Simulation summary

InGaSbAs3 (#156); DFT-PBE; DOS within ~0.2 eV of E_F: 0.175 states/eV per atom
PtNi (#164); DFT-PBEsol; DOS within ~0.2 eV of E_F: 1.893 states/eV per atom; average Fermi velocity: 2.309 10⁵ m/s; degree of spin polarisation around E_F: -72.09 %; largest on-site spin moment: 0.801 μ_B; Drude plasma energy ħω_p averaged over directions: 6.439 eV; ab-plane unscreened plasma frequency: 6.745 eV [experiment: Ni0.5Pt0.5 (alloy, Fm-3m): ordered moment = 0.28 μB (for Ni, magnetic diffuse neutron scattering)]
h-TiAl2; DFT-PBE; DOS within ~0.2 eV of E_F: 0.443 states/eV per atom
GeCu2O4 (#121); DFT-r2SCAN; DOS within ~0.2 eV of E_F: 0.445 states/eV per atom
Nb, +2% (001) biaxial strain; WC; DOS within ~0.2 eV of E_F: 1.504 states/eV per atom; average Fermi velocity: 5.497 10⁵ m/s
NaCl-type InSb, -1% strain applied along the [111] axis; DFT-PBEsol (remark: doubtful: the k-mesh, or the interpolation on it, may be too coarse); DOS within ~0.2 eV of E_F: 0.613 states/eV per atom; average Fermi velocity: 10.13 10⁵ m/s
PbSiGe2 (P-4m2); revPBE; DOS within ~0.2 eV of E_F: 0.083 states/eV per atom
Cr3Ge (#223); DFT-PBEsol; DOS within ~0.2 eV of E_F: 0.746 states/eV per atom
LiOsO3 (#167), +1.5% (0001) biaxial strain; LAK; DOS within ~0.2 eV of E_F: 0.517 states/eV per atom; E_strained − E_unstrained: 3.832 meV per atom; average of the two in-plane principal stresses (tension taken as positive): 4.359 GPa
nickeline (NiAs) (#194), -1% (10-10) biaxial strain; DFT-r2SCAN; DOS within ~0.2 eV of E_F: 0.491 states/eV per atom; average Fermi velocity: 5.966 10⁵ m/s; E_strained − E_unstrained: 1.766 meV per atom; average of the two in-plane principal stresses (tension taken as positive): -2.000 GPa
SnReSe4 (#10); LDA (VWN) (remark: doubtful: the run may have ended in a false, metastable or unconverged electronic or spin state); DOS within ~0.2 eV of E_F: 0.791 states/eV per atom; degree of spin polarisation around E_F: 9.64 %; largest on-site spin moment: 0.249 μ_B
Ni3Cu3Sn2 (#6), at a pressure of 6 GPa; revPBE; DOS within ~0.2 eV of E_F: 0.523 states/eV per atom
TaSi4C5 (#156), -1.5% (0001) biaxial strain; r2SCAN+rVV10; DOS within ~0.2 eV of E_F: 0.273 states/eV per atom
Pb2SbNbTe6 (#164), lattice fixed to that of Ba2SbNbTe6; DFT-PBEsol; DOS within ~0.2 eV of E_F: 0.600 states/eV per atom
Co3Ge2Se2 (#166), +2.4% strain applied along the [0001] axis; DFT-PBE; DOS within ~0.2 eV of E_F: 0.660 states/eV per atom
TiMoSe2Te2 (P-6m2), +1.6% biaxial strain in the (0001) plane, other dimensions held; DFT (LDA); DOS within ~0.2 eV of E_F: 0.436 states/eV per atom
HfSTe (#164); PBE+D3(BJ); DOS within ~0.2 eV of E_F: 0.388 states/eV per atom
BaPb (#63), biaxially strained by +1.6% in the (001) plane, cell otherwise fixed; DFT-PBEsol; DOS within ~0.2 eV of E_F: 0.450 states/eV per atom; E_strained − E_unstrained: 4.137 meV per atom; average of the two in-plane principal stresses (tension taken as positive): 0.990 GPa
TaW2N3 (#155), +2% (0001) biaxial strain; TPSS; DOS within ~0.2 eV of E_F: 0.481 states/eV per atom
Ba2BiNbO6 (#123), at a pressure of 16 GPa; DFT-r2SCAN (remark: doubtful); DOS within ~0.2 eV of E_F: 0.133 states/eV per atom
AgCuAl2 (#187); DFT-r2SCAN; DOS within ~0.2 eV of E_F: 0.216 states/eV per atom; average Fermi velocity: 9.310 10⁵ m/s
LuLaTe6 (#38), +2.4% strain applied along the [100] axis; vdW-DF-C09; DOS within ~0.2 eV of E_F: 0.265 states/eV per atom
PbB2CGe (#46), at a pressure of 12 GPa; DFT-r2SCAN; DOS within ~0.2 eV of E_F: 0.126 states/eV per atom
Na2CdPb (F-43m); DFT-PBE; DOS within ~0.2 eV of E_F: 0.187 states/eV per atom